Computed values

crystal	symmetry	system	method	remark	result	measured
SnS	I4/m	(100) surface, 11.1 Å film	r2SCAN+rVV10	-	valence band maximum below the vacuum level 5.38 eV	SnS (Pnma): ionisation energy = 4.71 eV (single crystal, (100) face, XPS valence band edge and secondary electron cutoff)
Ru5CoAl6	Cmmm	-	MS-PBEl	-	electronic density of states near the Fermi level (within about 0.4 eV) 0.707 states/eV per atom	-
rubidium chromium vanadium chloride RbCrVCl$_{6}$	P312	-	r2SCAN+rVV10	-	total magnetic moment per atom 0.67 μB per atom	-
intermetallic Ti$_{8}$Al$_{3}$	C2/m	-	r2SCAN+rVV10	-	electronic density of states near the Fermi level (within about 0.4 eV) 0.978 states/eV per atom	-
HfCoNiZn	F-43m	-	r2SCAN+rVV10	-	atomic volume 13.2 Å^3/atom	-
intermetallic IrRhNiAl$_{3}$	P3m1	neutral Ni monovacancy (V$_{Ni}$), supercell of 36 atoms	SOGGA	-	electronic density of states near the Fermi level (within about 0.4 eV) 0.437 states/eV per atom	-
intermetallic InGa$_{4}$Al(010)	C2/m	9.6 Å slab	DFT-PBEsol	-	mean distance to the closest neighbouring atom 2.763 Å; film thickness (nucleus to nucleus) 8.245 Å; separation of the closest pair of atoms 2.670 Å	-
celestine (SrSO4)	Pnma	(001) surface, 6.9 Å film	DFT-r2SCAN	-	surface formation energy 0.46 J m⁻²	-
ordered Cd$_{0.8}$Zn$_{0.2}$O	R3m	-	GAM	doubtful: it includes the strain energy of another functional's geometry	ΔE$_{f}$ -0.93 eV per atom	-
intermetallic Nb$_{5}$V	C2/m	-	DFT-r2SCAN	-	separation of the closest pair of atoms 2.778 Å	-
ordered Cd$_{0.5}$Hg$_{0.5}$S(10$\bar{1}$0)	R$\bar{3}$m	5.9 Å slab	DFT-HSE06	-	E$_{vac}$ − E$_{CBM}$ 3.89 eV	-
lanthanum indium nitride La$_{6}$In$_{2}$N	Fm$\bar{3}$m	-	DFT-PBEsol	-	ΔE$_{f}$ -0.60 eV per atom	-
scandium zirconium manganese antimonide Sc$_{3}$Zr$_{3}$MnSb$_{2}$	P$\bar{6}$2m	Re atom occupying a Mn lattice site (Re$_{Mn}$), dopant: Re, 25%	DFT-r2SCAN	-	a-axis length 7.714 Å; lattice parameter c 3.949 Å; average distance from the dopant site to its 6 nearest neighbors 2.666 Å; atomic volume change ΔΩ/Ω$_{0}$ 0.162 %	-
intermetallic CaNiCu$_{4}$	P$\bar{6}$m2	-	DFT (LDA)	doubtful: it includes the strain energy of another functional's geometry	ΔE$_{f}$ -0.10 eV per atom	-
intermetallic Mg$_{12}$In$_{3}$Bi	P4/mmm	-	optB86b-vdW	doubtful	electronic density of states near the Fermi level (within about 0.4 eV) 0.385 states/eV per atom	-
In$_{7}$P$_{2}$As$_{3}$Sb$_{2}$	Cm	-	optB86b-vdW	-	calculated electronic gap between occupied and empty levels 0.000 eV	-
iridium (Ir)	I4/mmm	substitutional As atom (As$_{Ir}$), 1 in every 36 substituted	DFT-r2SCAN	-	a-axis length 2.721 Å; lattice parameter c 3.848 Å; average distance from the dopant site to its 12 nearest neighbors 2.737 Å; atomic volume change ΔΩ/Ω$_{0}$ 0.266 %	-
intermetallic Y$_{2}$Pd$_{2}$Cu$_{3}$(100)	C2/m	8.9 Å slab	DFT-r2SCAN	-	surface formation energy 1.31 J m⁻²	-
PoGa$_{2}$Se$_{4}$(100)	I4/m	11.3 Å slab	TASK	-	E$_{vac}$ − E$_{CBM}$ 4.24 eV	-
nickel hydride Ni$_{2}$H	P$\bar{3}$m1	(10$\bar{1}$0) surface, 10.9 Å slab	DFT-r2SCAN	-	film thickness (nucleus to nucleus) 9.745 Å; separation of the closest pair of atoms 1.729 Å	-
lanthanum ruthenium iron phosphide LaRuFeP$_{2}$	I$\bar{4}$m2	(100) surface, 5.9 Å slab	DFT-HSE06	-	electronic density of states near the Fermi level (within about 0.2 eV) 0.375 states/eV per atom	-
intermetallic EuIn$_{4}$	-	film with its surfaces parallel to the (110) planes, with a thickness of about 9 Å	r2SCAN+SOC	-	calculated VBM–CBM gap 0.00 eV	-
In2Ga2S3Te	P3m1	neutral In vacancy (site 1 of 2), 32-atom cell	DSH	-	calculated electronic gap between occupied and empty levels 0.000 eV; largest atomic spin magnetic moment 0.118 μB	-
ordered Bi$_{4}$Te$_{1.5}$Se$_{0.5}$S	Pm	-	GFN1-xTB (tight binding)	doubtful: it relaxed to a cell whose proportions differ from the given one's by over 8%	E$_{mix}$ (ref. Bi$_{4}$Se$_{2}$S and Bi$_{4}$Te$_{2}$S, both R$\bar{3}$m) 2.607 meV/atom	-
VMo$_{3}$Se$_{4}$Te$_{4}$	P3m1	neutral Mo monovacancy (v$_{Mo}$) (site 1 of 3), 36-atom cell, chemical potentials of the pure elements	rVV10	-	energy of formation 3.30 eV	-
ordered W$_{0.2}$Mo$_{0.8}$S$_{0.8}$Se$_{1.2}$	-	As atom occupying a S lattice site (As$_{S}$) (site 4 of 4) in a sheet, dopant: As, 25%	HISS	doubtful: the k-mesh, or the interpolation on it, may be too coarse	WF 6.04 eV	-
barium bismuth oxide BaBi$_{2}$O$_{6}$	Fddd	-	DFT-PBEsol	-	atomic volume 17.2 Å^3/atom	-
indium lanthanum selenide InLaSe$_{3}$	P2$_{1}$/m	-	DFT-HSE06	-	ρ 5.448 g/cm3; mean distance to the closest neighbouring atom 2.710 Å; a-axis length 6.103 Å; lattice parameter b 4.551 Å; lattice parameter c 10.85 Å; conventional unit-cell parameter β 97.19 °	InLaSe3 (hexagonal): density = 5.78 g/cm³ (directly measured density, not X-ray)
iron monoboride (FeB)	Cmcm	(100) surface, 8.5 Å slab	DFT-HSE06	doubtful: it includes the strain energy of another functional's geometry	surface formation energy 2.78 J m⁻²	-
ordered HfSTe$_{0.75}$Se$_{0.25}$	-	ultrathin sheet	DFT-PBEsol	-	E$_{vac}$ − E$_{CBM}$ 4.93 eV	-
magnesium antimonide Mg$_{15}$Sb	P$\bar{6}$m2	neutral Ar interstitial (Ar$_{i}$), 48-site supercell, μ_Sb at the Sb-rich limit	r2SCAN+SOC	doubtful: it includes the strain energy of another functional's geometry	energy of formation 4.64 eV	-
intermetallic NiPd$_{2}$Fe	P4/mmm	-	DFT-PBEsol	-	ρ 10.50 g/cm3; mean distance to the closest neighbouring atom 2.620 Å; average distance from Ni to its 12 nearest neighbors 2.636 Å; average distance from Pd to its 12 nearest neighbors 2.636 Å	-